Simulation summary

Measurements on Na (Im-3m) find a volume of 37.98 Å³/atom (78 K, diffraction). With PBE, we obtain for body-centered cubic sodium a volume of 36.5 Å3/atom.